| Compound | Symmetry | Theory | Mean atomic volume [Å^3/atom] | expt. |
|---|---|---|---|---|
| Ca2NiSbO6 | P-1 | r²SCAN+U | 11.4 | - |
| Y2SbTe3 | P-4m2 | r²SCAN+rVV10 | 28.4 | - |
| PbGeTeSe | Cm | r²SCAN+rVV10 | 28.2 | - |
| Dy2Ge6Se9 | R-3m | r²SCAN+rVV10 | 23.8 | - |
| Te5Se | P2/c | DFT (r2SCAN) | 37.5 | - |
| Y3Te4 (yttrium telluride) | Pm-3m | r²SCAN+rVV10 | 32.5 | - |
| K8Pr6Se3S12 | P2 | r²SCAN+rVV10 | 28.3 | - |
| CsInTe2 (cesium indium telluride) | I-4m2 | DFT (r2SCAN) | 40.7 | CsInTe2 (C2/c): volume 42.56 Å³/atom (293 K, diffraction) |
| ScRuNOF6 | Aea2 | optB86b-vdW | 13.9 | - |
| CsNaY2In(O2)F9 | Amm2 | r²SCAN+rVV10 | 15.2 | - |
| Po2Te | P3112 | optB86b-vdW | 35.8 | - |
| langasite-type Ba3Fe3NbSi2O14 | - | r²SCAN+U | 14.5 | - |
| Cs-Zn-Sn compound Cs2ZnSn | Cmcm | hybrid DFT (HSE06) | 45.1 | - |
| dry ice (carbon dioxide) | - | rev-vdW-DF2 | 14.7 | volume 14.82 Å³/atom (150 K, diffraction) |
| Mg4HgCd2ZnSb16 | P1 | r²SCAN+rVV10 | 34.5 | - |
| Hf-Ta-Ir-Sn compound HfTa3Ir4Sn4 | P-43m | DFT (r2SCAN) | 20.1 | - |
| Ag3PSe4 | I-42m | r²SCAN+rVV10 | 24.7 | - |
| TlAgTe2 (thallium silver telluride) | I-42d | r²SCAN+rVV10 | 34.5 | TlAgTe2 (I-4m2): volume 29.23 Å³/atom (diffraction) |
| VOF (vanadium(III) oxyfluoride) | P21/m | r²SCAN+U+rVV10 | 10.0 | - |
| BiS2 (bismuth disulfide) | C2/m | r²SCAN+rVV10 | 24.0 | - |
| Al2CrTi2O8 (aluminum chromium titanium oxide) | Pc | r²SCAN+U | 9.6 | - |
| Dy-Rh-Ga compound DyRhGa5 | P4/mmm | DFT (r2SCAN) | 17.8 | - |
| LiLuMg18Se16S4 | P4/mmm | r²SCAN+rVV10 | 19.8 | - |
| Tl2Zn3Te4 (thallium zinc telluride) | Ibam | r²SCAN+rVV10 | 29.9 | - |